How well do first-principles methods describe C2H8BrN (C2/c)?

Volume. Calculations give 10.1 Å³/atom with r²SCAN+rVV10. In the lab it is 10.53 Å³/atom (diffraction).